Computed values

Calculations on ScAuC [P63mc] with PET-OMat-S (machine-learned potential) yield a volume per atom of 15.3 Å3/atom. When GeO2 (P42/mnm) is measured, the volume is 9.20 Å³/atom (diffraction). Calculations on GeO₂ [Cc] with DFT (PBE) yield a volume per atom of 16.8 Å3/atom. In experiments on Zr (Im-3m), the volume is 23.72 Å³/atom (diffraction). Calculations on Zr [Fm3̄m] with r2SCAN meta-GGA yield a volume per atom of 23.4 Å3/atom. Experimentally, unstrained PdCu (Pm-3m) has a volume of 13.34 Å³/atom (diffraction). With DFT (PBE), we obtain for CsCl-type PdCu (+2.4% biaxial strain in the (001) plane) a volume per atom of 13.8 Å3/atom.